DFT results

fcc Pt, Mg_Pt-v_Pt pair, in the lowest form on its migration path; RPBE (remark: a rival form or path lies close; the same calculation in PBEsol missed its lab check); lowest eigenvalue of the elastic dipole tensor (positive for lattice expansion): -10.5 eV; second-largest principal component of the elastic dipole tensor (positive if the defect expands the lattice): -10.2 eV; highest principal component of the elastic dipole tensor, P_max (positive for expansion of the host): -10.2 eV
amorphous Ti42C17N41 with one Ti atom replaced by Mg, mean over sites; PBEsol on r²SCAN geometries (remark: not checked against measurements; a learned potential made the glass; some hops differ from the host atom's; sites were chosen for an easy hop of the host's atom); attractive interaction energy with a neighbouring Ti vacancy (negative if repulsive): 0.21 eV; relative activation energy for vacancy hopping vs Ti (barrier difference less binding): -1.15 eV
Mo(PF)* → Mo* + PF* on the Mo(110) surface; harmonic transition-state theory on r²SCAN+rVV10//rev-vdW-DF2 (remark: the same calculation in rev-vdW-DF2 missed its lab check on barriers); log10(k_f/s⁻¹) at 200 °C: 3.8; log10(k_f/s⁻¹) at 300 °C: 5.3; log10(k_f/s⁻¹) at 400 °C: 6.4; 300 °C reverse rate constant per site at unit coverages, log10(k/s⁻¹): 5.2
amorphous Ga-Zn-O with Ga:Zn = 1:1, O atom (neighbours Ga at 1.81 Å (which has 4 O), Ga at 1.84 Å (3 O), Zn at 2.03 Å (5 O); 3.06 Å from the defect) at an O vacancy holding one H (charge 0; as H on metal; the missing O was bonded to 2 Ga and 1 Zn; nearest metals Ga at 1.8 Å, Ga at 2.0 Å, Zn at 2.4 Å, Ga at 3.6 Å and Ga at 3.7 Å); LAK on r²SCAN geometries (remark: a learned potential made the glass; this form is never the stable one in HSE06); s contribution to the local spin moment in the PAW sphere: 0.005 electrons; on-site p spin magnetisation within the PAW radius: 0.057 electrons
a Si dangling bond (backed by one Ge, one O and one Si) near the interface of HfO2/SiO2 on Si0.5Ge0.5(001) strained to Si, 0.6 Å into the Si0.5Ge0.5 from interface 1, the upper (001) face of Si0.5Ge0.5 against SiO2; hybrid DFT (HSE06) (remark: one site in one model; this method failed its lab check on Si and SiC); effective correlation energy U_eff at charge state 0: 0.84 eV
aqueous cleavage of the Si-C bond of Si(OH)3-C≡CH (a cluster model of a low-k film, as made or after a plasma) by F⁻, 3 further explicit waters, etchant at 1 mol/L, associative path; ωB97M-V/SMD//B3LYP-D4 (remark: this method missed its lab check; B3LYP-D4 and ωB97M-V disagree, so the saddle may be misplaced); Gibbs free energy of activation ΔG‡ at 25 °C for the greatest climb from the reactants or any previously reached minimum: 47.2 kJ/mol; log10 of the pseudo-first-order Eyring rate constant per bond in s⁻¹ at 25 °C and 1 mol/L etchant: 4.5; dilute-limit log k at 25 °C (k = second-order Eyring rate constant per bond in M⁻¹ s⁻¹): 4.5
zincite (ZnO), Na_Zn defect, with the pure elements as reservoirs; rev-vdW-DF2 with HSE06 band edges (remark: not checked against measurements); formation energy with the Fermi level at midgap: 1.54 eV; most stable charge state with the Fermi level at midgap: -1 e
gas-phase reaction Ti(NEtMe)4 → Ti(NHMe)(NEtMe)3 + C2H4; PBE0-D3(BJ) (remark: not checked against measurements); single-step enthalpy barrier at 298 K: 263.2 kJ/mol; single-step entropy of activation, ΔS‡, at 298 K and 1 bar: -14 J/(mol K)
CCN on Si-terminated RhSi(011) in the MnP structure, indexed with b < a < c; optB88-vdW//rev-vdW-DF2 (remark: the same calculation in rev-vdW-DF2 missed its lab check); E_form (ref. CH4(g), NH3(g), H2(g)): 4.60 eV
AlCl3F* dissociation to AlCl3* + F* on the RhAl(110) surface exposing both Al and Rh; harmonic transition-state theory on optB88-vdW//rev-vdW-DF2 (remark: the same calculation in rev-vdW-DF2 missed its lab check on barriers; only an estimate, as no saddle converged); log10(k_f/s⁻¹) at 200 °C: -1.4; log10(k_f/s⁻¹) at 300 °C: 1.1; log10(k_f/s⁻¹) at 400 °C: 2.8; 300 °C reverse rate constant per site at unit coverages, log10(k/s⁻¹): 4.4
otherwise clean AlN(11-20), reaction NH2* → NH* + H* (decomposition of an adsorbed fragment; the group's H moves to a surface N atom that is three or more bonds from its site, and its N atom bonds to a surface Al atom that is two bonds from its site) at two bonded surface atoms (Al-NH2 and N-H), 1.07 nm² cell; RPBE//r²SCAN+rVV10 (remark: r2SCAN+rVV10 missed its lab check on barriers); activation energy E_a: 1.79 eV; reverse barrier: 0.19 eV
gaseous Si(nPr)F2⁻, singlet, anion of: difluoro(propyl)silicon; ωB97X-D3(BJ); Hirshfeld atomic charge of Si: -0.09 e; Hirshfeld charge on the propyl ligand: -0.32 e; q_Hirshfeld per F atom: -0.30 e
Cl-loss channel forming IrH2Cl⁻ in DEA to gaseous IrH2Cl2; r²SCAN-D4//ωB97X-D3(BJ) (remark: not checked against measurements); thermochemical threshold E_th(0 K): 1.23 eV
the reaction CH3CH2CH2* → CH3CHCH2* + H* on Si-terminated PtSi(011) (axes b < a < c); optB88-vdW//rev-vdW-DF2 (remark: not checked against measurements); reaction energy E_rxn, non-interacting separate adsorbates: -0.12 eV
amorphous InGaZnO_x (In/Ga/Zn molar ratio 4/1/1), O atom (bonded to 3 In and 1 Zn; 3.30 Å from the defect) at interstitial H (charge -1; as H on metal; nearest metals In at 1.8 Å, In at 2.0 Å, In at 2.4 Å, In at 3.2 Å and In at 3.6 Å); DFT (r2SCAN) (remark: such values missed their lab check; a learned potential made the glass; the structure isn't a minimum in HSE06; usually not the lowest form at this charge; includes a lasting rearrangement of the glass); ¹⁷O QCC (C_Q): 2.88 MHz; electric field gradient asymmetry parameter: 0.44
the gas-phase reaction TiCp2Cl2 + H2O → TiCp2Cl(OH) + HCl; transition-state theory on ωB97M-V//PBE0-D3(BJ) (remark: not checked against measurements; the barrier from the reactants' complex may be much higher); log10 of the rate per molecule in s⁻¹ at a co-reactant partial pressure of 100 Pa and 200 °C: -8.3; log10 of the rate per molecule in s⁻¹ at a co-reactant partial pressure of 100 Pa and 300 °C: -6.5; log10 of the rate per molecule in s⁻¹ at a co-reactant partial pressure of 100 Pa and 400 °C: -5.3
Ta (Im-3m, #229); RPBE; volume per atom: 18.6 Å3/atom; vs experiment: volume = 18.01 Å³/atom (diffraction)
Hf1 O4 Zr1 (Pc, #7), W_Hf defect, net spin 2 μB at charge -2 and 1 μB at charge -3; DD-r²SCAN + one-dimensional multiphonon theory with HSE06 coupling (remark: one charge is never the lowest (negative U); from an extrapolated curve; such values missed their lab check badly, and real capture can be far faster); direct nonradiative multiphonon electron capture cross section at T = 300 K, initial charge state -2: 2.8e-18 cm²
CuAl2 (I4/mcm), Ge on Cu's site; DFT (r2SCAN) (remark: not checked against measurements); dissolution energy of Ge with elemental bulk Ge and Cu as reference states: 1.29 eV
Al(CH3)3 on Al/Ni-terminated NiAl(110) with 8.5 preadsorbed CO per nm², 0.94 nm² cell; rev-vdW-DF2 (remark: a rough estimate, and no saddle); E_barrier for adlayer penetration, from the gas phase: 1.17 eV
AuCl⁻ + PF3 channel of dissociative attachment to AuCl(PF3) in the gas phase; r²SCAN-D4//ωB97X-D3(BJ) (remark: not checked against measurements); thermochemical threshold E_th(0 K): 0.37 eV
the Σ5 (210)[001] symmetric tilt grain boundary in rutile TiO2; DFT (r2SCAN) (remark: may depend on the cell's size; a lower structure may exist); site-to-nucleus distance of the largest interstitial site: 2.06 Å
gas-phase abstraction reaction of H atoms with MoO2I2 to give MoO2I and HI; ωB97M-V//ωB97X-D3(BJ) (remark: this method missed its lab check on transition metals' reaction enthalpies); 298 K reaction enthalpy: -32.9 kJ/mol; Gibbs free energy of the products relative to the reactants at 100 °C and 1 bar: -54.9 kJ/mol; Gibbs free energy of the products relative to the reactants at 200 °C and 1 bar: -60.7 kJ/mol; Gibbs free energy of the products relative to the reactants at 300 °C and 1 bar: -66.1 kJ/mol; Gibbs free energy of the products relative to the reactants at 400 °C and 1 bar: -71.3 kJ/mol
hydroxylated ZrO2(-111) in the monoclinic phase, with 4.5 bridging OH/nm², reaction O-H* + HfCpCl3 → O-HfCl3* + CpH (HfCpCl3 = trichloro(cyclopentadienyl)hafnium), 1.33 nm² cell; ωB97M-V//r²SCAN+rVV10 (remark: r2SCAN+rVV10 missed its lab check on barriers; a higher saddle may lie on the way); apparent activation energy relative to the separated reactants: -1.79 eV
one nitrogen atom incorporated on the titanium sublattice of Ti5Si3 at 1.1 Å below the Si/Ti-terminated (0001) face, N relaxes off the site; RPBE on rescaled rev-vdW-DF2 geometries (remark: the same calculation in rev-vdW-DF2 missed its lab check on pure metals; not fully relaxed; a whole plane shifted sideways, so it may depend on the slab's size); E_subst for N replacing Ti, with μ(N) = E(NH3, gas) − (3/2)E(H2, gas) and μ(Ti) = E(solid Ti) per atom: 2.68 eV; energy of the impurity at this site relative to the same kind of site 3.8 Å deep (negative means more stable here): -1.07 eV
monoclinic (P21/c) ZrO2 with Si on 6.25% of the cation sites, clamped to the polar phase's (001) plane at +1% biaxial strain, in its own lowest orientation, one quasi-random Zr30Si2O64 cell; r²SCAN+rVV10; cell angle beta: 100.1 degrees; cell volume normalised by the number of cation sites: 34.91 Å³; average in-plane normal stress, (σ_1 + σ_2)/2, tension positive: -1.6 GPa
free-standing (110)-oriented film of polar orthorhombic HfO2 (Pmn21, 5 cation layers thick), indexed on a 3.4 × 5.1 × 3.8 Å cell, at +3% biaxial strain, bare; r²SCAN+rVV10 (remark: not checked against measurements; the k-mesh can miss a band edge); ionisation energy (mean of both faces): 6.96 eV; electron affinity referenced to the mean vacuum level of the two surfaces: 3.05 eV; calculated energy band gap (counting any surface states): 3.91 eV
near-interface N dangling bond with two Si back bonds for Si3N4 on polar-oriented Al0.25Ga0.75N, 5.5 Å into the amorphous Si3N4 from interface 1, the metal face, (0001), of Al0.25Ga0.75N against Si3N4, total charge 0, reaction: N• + H2 → N-H + H; LC-ωPBE (remark: one path at one site in one model; an end point may not be fully relaxed; more than one step, with one saddle converged; the path dips below its end; not checked against measurements); reverse barrier: 1.26 eV
an isolated pair of neutral He and Tl atoms, lowest electronic state found; scalar-relativistic r²SCAN; E(HOMO) at a distance of 2.4 Å: -2.88 eV; E(HOMO) at a distance of 2.6 Å: -2.88 eV; E(HOMO) at a distance of 2.8 Å: -2.89 eV
amorphous InGaZnO_x (In/Ga/Zn molar ratio 2/2/1), O atom (bonded to 3 Ga at 1.84 to 1.89 Å), defect-free, quenched sample 6; LAK on r²SCAN geometries (remark: such values missed their lab check; a learned potential made the glass); ¹⁷O QCC (C_Q): 4.39 MHz
wurtzite AlN with Mg on 8.33% of the cation sites and Si on 8.33% of the cation sites, (0001) film at -3% biaxial strain, one quasi-random Al40Mg4Si4N48 cell, single domain; DFT (PBEsol) (remark: not checked against measurements); elastic stiffness C11: 416 GPa; elastic stiffness C12: 175 GPa; elastic stiffness C13: 110 GPa; elastic stiffness C33: 417 GPa; elastic stiffness C44: 92 GPa
the gas-phase reaction B(iPr)3 → B(iPr)2 + iPr; PBE0-D3(BJ) (remark: not checked against measurements); bond dissociation energy at 298 K (as an enthalpy): 381.0 kJ/mol; reaction entropy at 298 K and 1 bar: 219 J/(mol K)